Simulation summary

tetragonal CuMg in P4mm, #99, (110) slab, 8.8 Å film; r²SCAN; mean density of states in a window of roughly ±0.2 eV centred on E<sub>F</sub> 0.348 states/eV per atom
tetragonal Al<sub>2</sub>CoCu in P4/mmm, #123, (110) slab, 6.0 Å film; PW91; mean density of states in a window of roughly ±0.2 eV centred on E<sub>F</sub> 0.560 states/eV per atom; spin polarisation in the vicinity of the Fermi level -8.36 %; largest atomic spin magnetic moment 0.228 μ_B
orthorhombic NiGe in Pnma, (001) surface, 5.7 Å film; r²SCAN; mean density of states in a window of roughly ±0.2 eV centred on E<sub>F</sub> 0.512 states/eV per atom
trigonal hafnium ditelluride (HfTe<sub>2</sub>) in P-3m1, #164, two-dimensional crystal, 3 layers; LDA; mean density of states in a window of roughly ±0.2 eV centred on E<sub>F</sub> 0.295 states/eV per atom
rutile vanadium dioxide in P4<sub>2</sub>/mnm, #136, (001) slab, 7.0 Å film; PBEsol; mean density of states in a window of roughly ±0.2 eV centred on E<sub>F</sub> 0.472 states/eV per atom; spin polarisation in the vicinity of the Fermi level 81.02 %; largest atomic spin magnetic moment 0.679 μ_B
CTaTi, slab model of the (11-20) surface, about 9 Å thick, with Nb for the outermost Ta; PBE; mean density of states in a window of roughly ±0.2 eV centred on E<sub>F</sub> 0.789 states/eV per atom
fcc platinum, (111) slab, 11.5 Å film; PW91; mean density of states in a window of roughly ±0.2 eV centred on E<sub>F</sub> 2.062 states/eV per atom
tetragonal Bi<sub>2</sub>GaIn in P-4m2, #115, (001) slab, 9.6 Å film; PBEsol (remark: doubtful); mean density of states in a window of roughly ±0.2 eV centred on E<sub>F</sub> 0.329 states/eV per atom
CdIn2, (001) film, about 8 Å thick ({111} on the underlying cubic axes), with Sn for the outermost In; PBEsol (remark: doubtful: the k-mesh, or the interpolation on it, may be too coarse); mean density of states in a window of roughly ±0.2 eV centred on E<sub>F</sub> 0.778 states/eV per atom
BaIn<sub>4</sub>, slab model of the (100) surface, about 7 Å thick; PBEsol (remark: doubtful); mean density of states in a window of roughly ±0.2 eV centred on E<sub>F</sub> 0.736 states/eV per atom
monoclinic Ag<sub>2</sub>Ni<sub>3</sub>Sn<sub>2</sub> in C2/m, #12; PBEsol; mean density of states in a window of roughly ±0.2 eV centred on E<sub>F</sub> 0.609 states/eV per atom
AlSc<sub>2</sub>, slab model of the (10-10) surface, about 13 Å thick, with Zr for the outermost Sc; PBEsol; mean density of states in a window of roughly ±0.2 eV centred on E<sub>F</sub> 1.286 states/eV per atom
hexagonal tungsten phosphide (WP) in P-6m2, #187, (11-20) slab, 11.3 Å film; PBEsol; mean density of states in a window of roughly ±0.2 eV centred on E<sub>F</sub> 0.558 states/eV per atom
tetragonal AlMoW in I4mm, #107; LDA+SOC; mean density of states in a window of roughly ±0.2 eV centred on E<sub>F</sub> 0.784 states/eV per atom; ⟨v<sub>F</sub>⟩ 3.371 10⁵ m/s
orthorhombic PdPtW in Imm2, #44, (100) slab, 5.5 Å film; PBEsol; mean density of states in a window of roughly ±0.2 eV centred on E<sub>F</sub> 0.531 states/eV per atom
rock-salt niobium carbide, (001) slab, 6.7 Å film; LDA; mean density of states in a window of roughly ±0.2 eV centred on E<sub>F</sub> 0.424 states/eV per atom
NiAl2 in P-3m1; PBE; mean density of states in a window of roughly ±0.2 eV centred on E<sub>F</sub> 0.414 states/eV per atom
orthorhombic IrNiSi<sub>2</sub> in Pmn2<sub>1</sub>, #31; optB88-vdW; mean density of states in a window of roughly ±0.2 eV centred on E<sub>F</sub> 0.179 states/eV per atom
Al<sub>2</sub>Cu, slab model of the (100) surface, about 9 Å thick, with Ir for the outermost Al; PBE; mean density of states in a window of roughly ±0.2 eV centred on E<sub>F</sub> 0.484 states/eV per atom
monoclinic Ni<sub>3</sub>Sn<sub>4</sub> in C2/m, #12; PBE; mean density of states in a window of roughly ±0.2 eV centred on E<sub>F</sub> 0.408 states/eV per atom
MoP in P-6m2, (11-20) surface, 4.8 Å film; optB88-vdW (remark: doubtful); mean density of states in a window of roughly ±0.2 eV centred on E<sub>F</sub> 0.412 states/eV per atom
LiIrGa2, (110) film, about 8 Å thick; r²SCAN+rVV10; mean density of states in a window of roughly ±0.2 eV centred on E<sub>F</sub> 0.380 states/eV per atom
tetragonal Bi<sub>2</sub>CaMn in P4/nmm, #129; PBE (remark: not the ground state); mean density of states in a window of roughly ±0.2 eV centred on E<sub>F</sub> 0.624 states/eV per atom; spin polarisation in the vicinity of the Fermi level -8.82 %; largest atomic spin magnetic moment 3.509 μ_B; vs measured: ordered moment = 3.73 μB (for Mn, at 10 K, by neutron diffraction, on a powder)
B2 RuSc, (110) slab, 11.2 Å film; PBEsol; mean density of states in a window of roughly ±0.2 eV centred on E<sub>F</sub> 0.826 states/eV per atom
MoPt2-type VPt2 in Immm, (010) surface, 7.6 Å film; LDA; mean density of states in a window of roughly ±0.2 eV centred on E<sub>F</sub> 1.153 states/eV per atom
orthorhombic O<sub>4</sub>RuV in Cmmm, #65; PBEsol; mean density of states in a window of roughly ±0.2 eV centred on E<sub>F</sub> 0.600 states/eV per atom
TiPtSi2 in Pmn21, (010) surface, 16.4 Å film; PBE+rVV10L; mean density of states in a window of roughly ±0.2 eV centred on E<sub>F</sub> 0.504 states/eV per atom
Co, (0001) film, about 8 Å thick, with Fe for the outermost Co; PBE; mean density of states in a window of roughly ±0.2 eV centred on E<sub>F</sub> 1.212 states/eV per atom; spin polarisation in the vicinity of the Fermi level -49.57 %; largest atomic spin magnetic moment 2.427 μ_B
1T-PtSe2 in P-3m1; LDA (remark: doubtful: it relaxed to a cell whose proportions differ from the given one's by over 8%); mean density of states in a window of roughly ±0.2 eV centred on E<sub>F</sub> 0.274 states/eV per atom; ⟨v<sub>F</sub>⟩ 4.938 10⁵ m/s
tetragonal BiPb in P4/mmm, #123; PW91; mean density of states in a window of roughly ±0.2 eV centred on E<sub>F</sub> 0.541 states/eV per atom; ⟨v<sub>F</sub>⟩ 10.99 10⁵ m/s
L10 CoPt in P4/mmm, #123, (110) slab, 9.4 Å film; revPBE; mean density of states in a window of roughly ±0.2 eV centred on E<sub>F</sub> 1.338 states/eV per atom; spin polarisation in the vicinity of the Fermi level -68.34 %; largest atomic spin magnetic moment 2.017 μ_B
trigonal Co<sub>2</sub>NiSi<sub>6</sub> in P-3m1, #164; LDA; mean density of states in a window of roughly ±0.2 eV centred on E<sub>F</sub> 0.233 states/eV per atom